With PBEsol, we obtain for Mo<sub>3</sub>Nb (space group R-3m) a density of states N(E) averaged over approximately E<sub>F</sub> ± 0.2 eV of 0.488 states/eV per atom, a ⟨v<sub>F</sub>⟩ of 7.509 10⁵ m/s, an orientationally averaged unscreened plasma frequency of 7.575 eV, an intraband plasma energy for polarisation parallel to the basal plane of 7.478 eV, a bare c-axis plasma frequency ω<sub>p</sub>,c of 7.766 eV and a bulk resistivity × MFP, directional mean of 7.976 10⁻¹⁶ Ω m².

Calculations on FeSnSr<sub>2</sub>O<sub>6</sub> (space group Fm-3m) with LDA yield a density of states N(E) averaged over approximately E<sub>F</sub> ± 0.2 eV of 0.206 states/eV per atom, a spin polarization near E<sub>F</sub> of 52.70 % and a maximum spin magnetic moment on a single atom of 3.242 Bohr magnetons.

With PBEsol, we obtain for ordered FeSe<sub>0.5</sub>Te<sub>0.5</sub> (space group Pmmn) (-2.4% axial strain along [001] at fixed cross-section) a density of states N(E) averaged over approximately E<sub>F</sub> ± 0.2 eV of 0.946 states/eV per atom, a spin polarization near E<sub>F</sub> of -12.99 %, a maximum spin magnetic moment on a single atom of 1.444 Bohr magnetons, a ΔE vs. the undeformed cell of 4.593 meV atom⁻¹ and a σ<sub>uniaxial</sub> (tensile > 0) of -3.909 GPa.

Calculations on NiAs-type nickel(II) telluride with PBE (remark: doubtful) yield a density of states N(E) averaged over approximately E<sub>F</sub> ± 0.2 eV of 0.575 states/eV per atom.

With MS2, we obtain for AlP (space group P-6m2) a density of states N(E) averaged over approximately E<sub>F</sub> ± 0.2 eV of 0.281 states/eV per atom and a ⟨v<sub>F</sub>⟩ of 11.86 10⁵ m/s.

With PBEsol, we obtain for NbTiHf<sub>2</sub>N<sub>4</sub> (space group Pmmm) a density of states N(E) averaged over approximately E<sub>F</sub> ± 0.2 eV of 0.383 states/eV per atom.

With r2SCAN, we obtain for Pt3NiGe2Si2 (space group Pm) (-3% biaxial strain in the (001) plane) a density of states N(E) averaged over approximately E<sub>F</sub> ± 0.2 eV of 0.290 states/eV per atom.

Calculations on TiGe (space group P6<sub>3</sub>/mmc) with LDA yield a density of states N(E) averaged over approximately E<sub>F</sub> ± 0.2 eV of 0.281 states/eV per atom.

Calculations on Ni<sub>2</sub>LiSi (space group P6<sub>3</sub>/mmc) with PBEsol (remark: doubtful) yield a density of states N(E) averaged over approximately E<sub>F</sub> ± 0.2 eV of 0.557 states/eV per atom.

With PBE, we obtain for Bi<sub>2</sub>Pb<sub>3</sub> (space group P-3m1) (remark: doubtful) a density of states N(E) averaged over approximately E<sub>F</sub> ± 0.2 eV of 0.393 states/eV per atom.

With LDA, we obtain for VCuKN<sub>2</sub> (space group P-4m2) a density of states N(E) averaged over approximately E<sub>F</sub> ± 0.2 eV of 0.483 states/eV per atom, a maximum spin magnetic moment on a single atom of 0.064 Bohr magnetons and a spin polarization near E<sub>F</sub> of -3.05 %.

With r2SCAN, we obtain for γ-nickel a density of states N(E) averaged over approximately E<sub>F</sub> ± 0.2 eV of 1.274 states/eV per atom, a ⟨v<sub>F</sub>⟩ of 3.436 10⁵ m/s, a spin polarization near E<sub>F</sub> of -77.55 % and a maximum spin magnetic moment on a single atom of 0.738 Bohr magnetons. In the lab, Ni (Fm-3m) shows an ordered moment of 0.62 μB (for Ni, neutron scattering).

Calculations on Cu (space group Fm-3m) with PBEsol yield a density of states N(E) averaged over approximately E<sub>F</sub> ± 0.2 eV of 0.296 states/eV per atom, a ⟨v<sub>F</sub>⟩ of 10.98 10⁵ m/s, an orientationally averaged unscreened plasma frequency of 9.120 eV and a bulk resistivity × MFP, directional mean of 6.536 10⁻¹⁶ Ω m². Measurements on Cu (Fm-3m) find a plasma energy of 8.4 eV (300 K, infrared Drude fit).

Calculations on SnHg<sub>3</sub>S<sub>2</sub>Te<sub>2</sub> (space group P4/mmm) with optB86b-vdW yield a density of states N(E) averaged over approximately E<sub>F</sub> ± 0.2 eV of 0.393 states/eV per atom.

With PBE, we obtain for In<sub>3</sub>PSb<sub>2</sub> (space group P3m1) (remark: doubtful) a density of states N(E) averaged over approximately E<sub>F</sub> ± 0.2 eV of 0.052 states/eV per atom.

With PBE, we obtain for Pb<sub>2</sub>ScPSe<sub>6</sub> (space group Fm-3m) (fixed ScPb<sub>2</sub>PS<sub>6</sub> cell) a density of states N(E) averaged over approximately E<sub>F</sub> ± 0.2 eV of 0.396 states/eV per atom.